Simulation summary

crystal	space group	expt.	functional	remark	optical dielectric constant
rock salt CsF	Fm-3m, no. 225	electronic permittivity = 2.2	revPBE	-	2.17
rutile MnF2	P4_2/mnm, no. 136	electronic permittivity = 2.25 (rutile, single crystal, along c, infrared reflectivity)	PBE0	-	2.27
rock salt SrSe	-	electronic permittivity = 4.9 (rock-salt)	revPBE	-	5.02
CoGa2O4	Imma	-	PBEsol+U	on the crystal relaxed again in that, with a U of 3.32 eV on Co	4.69